Computed values

According to r²SCAN, SnHfPb₂O₆ (Pmm2, No. 25) (+1% biaxial strain in the (010) plane) has a volume per atom of 14 Å³/atom.

At the MACE-MPA-0 (machine-learned potential) level, WNb₆C₂N₅ (P3m1, No. 156) (+0.5% biaxial strain in the (0001) plane) shows a volume per atom of 11 Å³/atom.

According to AM05, wurtzite InAs (P6₃mc, No. 186) has a volume per atom of 29 Å³/atom. Experimentally, InAs (F-43m) has a volume of 27.79 Å³/atom (diffraction).

At the PET-OMat-S (machine-learned potential) level, Ru2Ni2SiGe3 (Pm) shows a volume per atom of 14 Å³/atom.

At the GGA-PBEsol level, Ga₈Ru₄Gd (I4/mmm, No. 139) shows a volume per atom of 16 Å³/atom.

According to PBE+U, Li5Ti2Ni5O12 (C2) has a volume per atom of 9 Å³/atom.

According to GGA-PBE, CoRu₇ (Pmmm, No. 47) has a volume per atom of 13 Å³/atom.

According to GGA-PBEsol, AuHgPbP2 (Cm) has a volume per atom of 22 Å³/atom.

At the r²SCAN level, Al₂Ru₄NbTi (R3̄m, No. 166) (+0.5% biaxial strain in the (0001) plane) shows a volume per atom of 14 Å³/atom.

At the GGA-PBEsol level, Li2TlBiCl6 (Fm-3m) shows a volume per atom of 35 Å³/atom.

According to PET-OMat-S (machine-learned potential), Sr2PbSnO6 (P4/mmm) (at 5 GPa) has a volume per atom of 14 Å³/atom.

According to GGA-PBEsol, LiBaTeF (P4/nmm, No. 129) has a volume per atom of 24 Å³/atom.

At the SCAN level, D022 Al₃Ta (at 16 GPa) shows a volume per atom of 14 Å³/atom. In the lab, Al3Ta (I4/mmm) at ambient pressure shows a volume of 15.75 Å³/atom (293 K, diffraction).

According to GGA-PBEsol, AgAsS₂ (R3̄, No. 148) (-2% biaxial strain in the (0001) plane) has a volume per atom of 20 Å³/atom. As measured, unstrained AgAsS2 (R-3) has a volume of 21.44 Å³/atom (diffraction).

At the r²SCAN level, Ag₃BO₃ (R32, No. 155) (+2.4% uniaxial strain along [0001]) shows a volume per atom of 14 Å³/atom. In the lab, unstrained Ag3BO3 (R32) shows a volume of 13.59 Å³/atom (diffraction).

At the GGA-PBEsol level, hcp Cd shows a volume per atom of 21 Å³/atom. In experiments on it, the volume is 21.59 Å³/atom (diffraction).